Pr3GeO5(PO4) (P21/c): theory against experiment

Volume: calculated: r²SCAN 13.94 Å³/atom | measured: 13.76 Å³/atom (diffraction)